Calculated properties

| Crystal | Symmetry | Case | measured | Method | Average volume per atom [A^3/atom] |
|---|---|---|---|---|---|
| Sr2Cu2SSeF2 | P4mm | - | - | r2SCAN meta-GGA | 17.5 |
| rock salt sodium bromide | Fm-3m | - | volume = 26.64 Å³/atom (diffraction) | DFT (PBEsol) | 25.9 |
| La4Pd3O8 | I4/mmm | (001) biaxial strain, ε = +1.6% | - | DFT (PBEsol) | 14.6 |
| elpasolite Cs2KCuF6 | - | - | - | r2SCAN meta-GGA | 17.9 |
| Sc2ZnGa | Fm-3m | - | - | PET-OMat-S (machine-learned potential) | 18.8 |
| TiPtNiZn | F222 | - | - | HSE06 hybrid DFT | 13.5 |
| Cu3AsSe4 | P-43m | - | - | DFT (PBEsol) | 21.0 |
| RbNaH2Cl4 | I422 | - | - | PBEsol+D3(BJ) | 21.1 |